ZrIn$_{2}$ (Pnma) / DFT (r2SCAN) / ΔE$_{f}$ -0.39 eV/atom; vs experiment: ZrIn2 (I41/amd): formation enthalpy = -114.6 kJ/mol (298 K, drop solution calorimetry in liquid aluminium)
AgHg$_{2}$InBr$_{4}$ (P1) / r2SCAN+rVV10 / ΔE$_{f}$ -0.53 eV/atom
Ag5SF4 (I4/m) / DFT (r2SCAN) / ΔE$_{f}$ -0.98 eV/atom
Sc$_{2}$TiPt$_{2}$In$_{3}$ (Amm2) / DFT (r2SCAN) / ΔE$_{f}$ -0.85 eV/atom
Ca$_{2}$Ni$_{3}$B$_{6}$ (Cmmm) / DFT (r2SCAN) / ΔE$_{f}$ -0.35 eV/atom
CaGe (Cmcm) / DFT (r2SCAN) / ΔE$_{f}$ -0.74 eV/atom
BiCdSe$_{2}$Cl (C2/m) / r2SCAN+rVV10 / ΔE$_{f}$ -0.78 eV/atom
Cs$_{3}$(AsF$_{6}$)F (P4/mbm) / DFT (r2SCAN) / ΔE$_{f}$ -2.66 eV/atom
RaCoP2O7 (P-1) / r2SCAN+U / ΔE$_{f}$ -2.62 eV/atom
Y3ReO8 (P21/c) / DFT (r2SCAN) / ΔE$_{f}$ -3.13 eV/atom
Ta2NiSe7 (C2/m) / r2SCAN+rVV10 / ΔE$_{f}$ -0.70 eV/atom
Ba3Mg7Ag4 (C2/m) / DFT (r2SCAN) / ΔE$_{f}$ -0.15 eV/atom
Hf$_{5}$Fe$_{4}$Pd (P4/mmm) / DFT (r2SCAN) / ΔE$_{f}$ -0.24 eV/atom
Ca$_{2}$PdZn$_{3}$Ge$_{4}$ (P$\bar{4}$m2) / DFT (r2SCAN) / ΔE$_{f}$ -0.44 eV/atom
Li2MnSiS4 (I-4) / DFT (r2SCAN) / ΔE$_{f}$ -1.20 eV/atom
CaMn$_{3}$P$_{2}$ (C2/m) / DFT (r2SCAN) / ΔE$_{f}$ -0.69 eV/atom
CsPbErBr$_{6}$ (P312) / r2SCAN+rVV10 / ΔE$_{f}$ -1.75 eV/atom
La2MgNi2Al3 (Cm) / DFT (r2SCAN) / ΔE$_{f}$ -0.48 eV/atom
NbRuTe$_{2}$ (P2$_{1}$/c) / r2SCAN+rVV10 / ΔE$_{f}$ -0.36 eV/atom
TaCuGa$_{2}$ (P4/mmm) / DFT (r2SCAN) / ΔE$_{f}$ -0.20 eV/atom
CaAcMo$_{2}$O$_{8}$ (I$\bar{4}$) / r2SCAN+U / ΔE$_{f}$ -2.73 eV/atom
WHCl6 (P-1) / r2SCAN+U+rVV10 / ΔE$_{f}$ -0.83 eV/atom
AgAuGa$_{2}$Se$_{4}$ (I$\bar{4}$) / r2SCAN+rVV10 / ΔE$_{f}$ -0.43 eV/atom
tetragonal Cs2KZn2F7 (I4/mmm) / DFT (r2SCAN) / ΔE$_{f}$ -2.83 eV/atom